Computed values

## Pd2CuSn in No. 51
MS0 results
theoretical energy band gap: 0.00 eV

## NbNi2Al in No. 123
AM05 results
theoretical energy band gap: 0.00 eV
experimental value: NbNi2Al (Heusler, Fm-3m): band gap 0 eV (a metal, no gap)

## MgHg4S5 in P63mc
hybrid DFT (HSE06) results
theoretical energy band gap: 0.88 eV

## Bi2Se2Te in R3m, +1% biaxial strain in the (0001) plane
HSE06+D3 results
theoretical energy band gap: 0.75 eV
experimental value: unstrained Bi2Se2Te (alloy, R-3m): band gap 0.25 eV (ARPES at 10-80 K)

## Sc6WO12 in No. 148
AK13 results
theoretical energy band gap: 3.52 eV

## Ta2MnPt9 in P4/mmm, on the lattice of Zr2MnPt9
hybrid DFT (HSE06) results
theoretical energy band gap: 0.00 eV

## Ir3Co4 in No. 71, at 9 GPa
DFT (r2SCAN) results
theoretical energy band gap: 0.00 eV

## K2Au4AsP in No. 5, I-4 order
hybrid DFT (HSE06) results
theoretical energy band gap: 0.97 eV

## Ca2ZrTiN4 in No. 99
DFT (r2SCAN) results
theoretical energy band gap: 1.42 eV

## HfZr5N6 in No. 189
DFT (r2SCAN) results
theoretical energy band gap: 0.00 eV

## Mn2Fe3Co2 in Cm, +5.4% shear strain between [010] and [001]
DFT (r2SCAN) results
theoretical energy band gap: 0.00 eV

## Pb3ZnS2Te2 in No. 156
PBE0 results
theoretical energy band gap: 2.09 eV